Calculated properties

Crystal & Space group & System & Method & Remark & Calculated direct band gap [eV] & experiment \\
\hline
tetragonal PTO & - & under biaxial strain of +1% in the (001) plane & DFT (PBEsol) & - & 1.997 & - \\
2H-CuInO2 & P63/mmc & +2% uniaxial strain along [0001] & AM05 & - & 0.633 & - \\
ordered MnPS$_{1.5}$Se$_{1.5}$ & Cm & under biaxial strain of -1.5% in the (001) plane & PBE0 & doubtful: the step to a band edge, which was taken from another method's bands, may not hold here & 3.064 & - \\
ordered Zr$_{0.25}$Ti$_{0.75}$O$_{2}$ & P$\bar{4}$m2 & - & PW91 & - & 2.268 & - \\
vacancy-ordered double perovskite Rb2ZrCl6 & Fm-3m & - & HSE06 hybrid DFT & - & 4.964 & - \\
BiCl$_{6}$NaRb$_{2}$ & P4/mmm & (001) plane strained biaxially by +2%, remaining dimensions unchanged & DFT-LDA & - & 1.337 & - \\
GeO$_{4}$Ti & P$\bar{6}$m2 & in the unit cell of GeSiO$_{4}$ & LAK & - & 5.369 & - \\
alpha-quartz SiO2 & P3221 & - & WC & - & 6.099 & SiO2 (P42/mnm): optical gap 8.75 eV (single crystal, 290 K, optical absorption threshold) \\